First-principles data

revPBE predicts that Fe2 Mn1 Ni7 Pt2 in Pmmm, #47 (uniaxially strained by +2% along [001]) has a density of states within about 0.4 eV of the Fermi level of 0.826 states/eV per atom, a spin polarisation near the Fermi level of -38.11 % and a largest spin moment on one atom of 3.499 μB.
PBE predicts that Pt1 Se8 Ta2 W1 in P3m1, #156 has a density of states within about 0.4 eV of the Fermi level of 0.517 states/eV per atom.
PBEsol gives Hf3 Nb1 O8 in Pm$\bar{3}$m, #221 ((001) biaxial strain, ε$_∥$ = +3%, ε$_⊥$ = 0) (remark: doubtful: the average over energy may be far from the value at the Fermi level itself, and can even change the other way) a density of states within about 0.4 eV of the Fermi level of 0.331 states/eV per atom.
rev-vdW-DF2 gives Ge3BiGaTe6 in R3m (+2.4% biaxial strain in the (0001) plane, other dimensions held) (remark: doubtful: the average over energy may be far from the value at the Fermi level itself, and can even change the other way) a density of states within about 0.4 eV of the Fermi level of 0.383 states/eV per atom.
PBE gives Ir3 O8 W1 in C2/m, #12 ((100) biaxial strain, ε$_∥$ = +1.5%, ε$_⊥$ = 0) a density of states within about 0.4 eV of the Fermi level of 0.429 states/eV per atom.
RPBE predicts that Sn3C2Ge in P63mc (-1.5% biaxial strain in the (11-20) plane) has a density of states within about 0.4 eV of the Fermi level of 0.170 states/eV per atom.
PBE gives O8 Ru3 W1 in R$\bar{3}$, #148 (biaxial ε$_∥$ = +2.4%, (0001) plane) a density of states within about 0.4 eV of the Fermi level of 0.666 states/eV per atom.
WC gives YMn6Sn6 in P6/mmm (+1.2% uniaxial strain along [0001]) a density of states within about 0.4 eV of the Fermi level of 0.601 states/eV per atom, a spin polarisation near the Fermi level of -16.66 % and a largest spin moment on one atom of 2.392 μB. Measurements on unstrained YMn6Sn6 (P6/mmm) find an ordered moment of 2.15 μB (for Mn, roughly, at 2 K, by neutron diffraction).
r2SCAN gives Mo2 Nb1 S8 W1 in Pmm2, #25 (uniaxially strained by -3% along [100]) (remark: doubtful) a density of states within about 0.4 eV of the Fermi level of 0.223 states/eV per atom.
PBE gives O8 W3 in Cmmm, #65 a density of states within about 0.4 eV of the Fermi level of 0.322 states/eV per atom.
revPBE predicts that Ni2CuAl in P3m1 has a density of states within about 0.4 eV of the Fermi level of 0.606 states/eV per atom.
r2SCAN predicts that Al2 C2 Hf3 Ti1 in P$\bar{3}$m1, #164 (biaxial ε$_∥$ = +0.75%, (0001) plane) has a density of states within about 0.4 eV of the Fermi level of 0.306 states/eV per atom, an energy relative to the unstrained cell of 1.922 meV/atom and a mean in-plane stress, positive in tension of 2.546 GPa.
r2SCAN+SOC predicts that Hf1 Mo4 N6 Zr1 in P312, #149 ((0001) biaxial strain, ε$_∥$ = +1%, ε$_⊥$ = 0) has a density of states within about 0.4 eV of the Fermi level of 0.307 states/eV per atom.
PBE+D3(BJ) gives PtSTe in P2/m (Pm order with 67% unlike pairs) a density of states within about 0.4 eV of the Fermi level of 0.313 states/eV per atom and an energy relative to the P21/m order of -6.640 meV/atom.
r2SCAN+rVV10 gives As2AlB3N6 in P3m1 a density of states within about 0.4 eV of the Fermi level of 0.172 states/eV per atom.
PBEsol predicts that Co3 Ni1 Si8 in C2/m, #12 (biaxial ε$_∥$ = +3%, (100) plane) has a density of states within about 0.4 eV of the Fermi level of 0.291 states/eV per atom, an energy relative to the unstrained cell of 25.12 meV/atom and a mean in-plane stress, positive in tension of 10.21 GPa.
LDA gives Mn3 O8 V1 in R$\bar{3}$m, #166 (uniaxially strained by +2.25% along [11$\bar{2}$0]) a density of states within about 0.4 eV of the Fermi level of 0.353 states/eV per atom and a largest spin moment on one atom of 2.740 μB.
WC gives Ru in Fm-3m a density of states within about 0.4 eV of the Fermi level of 1.109 states/eV per atom.
PBE+D3(BJ) gives Mo3ReS5Se3 in P3m1 (+1.6% biaxial strain in the (0001) plane) (remark: doubtful) a density of states within about 0.4 eV of the Fermi level of 0.245 states/eV per atom and a spin polarisation near the Fermi level of 15.46 %.
PW91 gives Ni1 Si4 Zr1 in P2/c, #13 a density of states within about 0.4 eV of the Fermi level of 0.300 states/eV per atom.
PBEsol gives NbZr2TiO8 in I-4 (remark: doubtful) a density of states within about 0.4 eV of the Fermi level of 0.376 states/eV per atom.
PBE predicts that Cu2 Pb1 Se4 Sr1 in Ama2, #40 has a density of states within about 0.4 eV of the Fermi level of 0.511 states/eV per atom.
PBEsol gives Au2CuSn3 in C2/m (-1% uniaxial strain along [010]) a density of states within about 0.4 eV of the Fermi level of 0.357 states/eV per atom and a uniaxial stress, positive in tension of -0.326 GPa.
r2SCAN gives Fe1 Pt3 in P4/mmm, #123 (at 6 GPa) a density of states within about 0.4 eV of the Fermi level of 0.690 states/eV per atom and a largest spin moment on one atom of 3.506 μB. When Fe1 Pt3 (Pm-3m) at ambient pressure is measured, the ordered moment is 3.3 μB (for Fe).
PBEsol predicts that As3 Fe4 Li4 P1 in Amm2, #38 has a density of states within about 0.4 eV of the Fermi level of 0.570 states/eV per atom, a spin polarisation near the Fermi level of -21.47 % and a largest spin moment on one atom of 0.473 μB.
PBEsol gives Fe6 Ge6 Hf1 in P6/mmm, #191 (in the ferromagnetic phase) a density of states within about 0.4 eV of the Fermi level of 0.920 states/eV per atom, a spin polarisation near the Fermi level of -39.28 % and a largest spin moment on one atom of 1.333 μB. Experiment gives Fe6 Ge6 Hf1 (P6/mmm) an ordered moment of 1.9 μB (for Fe, powder neutron diffraction at low temperature).
PBE gives In3 Pd5 in Pbam, #55 (biaxial ε$_∥$ = -1%, (010) plane) a density of states within about 0.4 eV of the Fermi level of 0.339 states/eV per atom, an energy relative to the unstrained cell of 2.079 meV/atom and a mean in-plane stress, positive in tension of -1.993 GPa.
r2SCAN+D3(BJ) predicts that TaMo2ReS8 in Pmm2 (-1.5% biaxial strain in the (010) plane, other dimensions held) has a density of states within about 0.4 eV of the Fermi level of 0.385 states/eV per atom, an energy relative to the unstrained cell of 7.203 meV/atom and a mean in-plane stress, positive in tension of -4.140 GPa.
PBE predicts that Ni3 Pt1 Si4 in Pm, #6 (biaxial ε$_∥$ = -1.6%, (001) plane) has a density of states within about 0.4 eV of the Fermi level of 0.292 states/eV per atom.
LDA predicts that Cr1 N1 in I4/mmm, #139 (remark: doubtful: the average over energy may be far from the value at the Fermi level itself, and can even change the other way) has a density of states within about 0.4 eV of the Fermi level of 0.790 states/eV per atom.
PBE gives Hf2ZrNbO8 in P-4m2 (-0.75% uniaxial strain along [110]) (remark: doubtful: the average over energy may be far from the value at the Fermi level itself, and can even change the other way) a density of states within about 0.4 eV of the Fermi level of 0.263 states/eV per atom.
r2SCAN predicts that C6 Nb3 Ta2 Ti1 in Pm, #6 (uniaxially strained by -2.4% along [010]) has a density of states within about 0.4 eV of the Fermi level of 0.322 states/eV per atom, an energy relative to the unstrained cell of 11.26 meV/atom and a uniaxial stress, positive in tension of -13.35 GPa.